First-principles data

cubic barium zirconate in No. 221 by r2SCAN+rVV10 → V/N 14.7 Å3/atom [measured: volume 14.73 Å³/atom (diffraction)]
Co4CuAgAl2 intermetallic in No. 65 by DFT (LDA) → density of states within about 0.2 eV of the Fermi energy 1.503 states/eV per atom, spin polarisation near the Fermi level -74.02 %, maximum atom-resolved spin moment 1.025 μ_B
Hf4SeS in No. 187 by DFT (r2SCAN) → room-temperature resistivity 64.1 uOhm cm
Ni2CuGa intermetallic in No. 139 by PET-OMat-S (machine-learned potential) → polycrystalline shear modulus in the Voigt-Reuss-Hill approximation 69.41 GPa, VRH-averaged elastic modulus E 182.9 GPa, elastic constant C11 240.8 GPa, elastic constant C12 116.6 GPa, elastic constant C13 145.8 GPa, elastic constant C33 207.0 GPa
GaCl (gallium monochloride) in No. 63, +1.6% axial strain along [001] at fixed cross-section by rVV10 → average nearest-neighbor distance 2.467 angstrom, minimum distance from Cl to its nearest neighbors 2.467 angstrom, maximum first-shell Cl–neighbour separation r_max 2.467 angstrom
TiZr3 intermetallic in No. 123, using the TiTa3 cell parameters by N12-SX → density of states within about 0.2 eV of the Fermi energy 1.067 states/eV per atom, avg. Fermi velocity v_F 4.866 10⁵ m/s
Ba2Mg2SeS3 in Pmm2, +2% uniaxial strain along [001] by DFT (r2SCAN) → maximum first-shell Mg–neighbour separation r_max 2.640 angstrom, mean transverse strain ε_trans -0.461 %
zinc-blende GaN in F-43m, -1.2% biaxial strain in the (110) plane by DFT-PBEsol → static dielectric constant ε_0 10.2 [measured: unstrained GaN (zincblende, F-43m): static permittivity 9.3]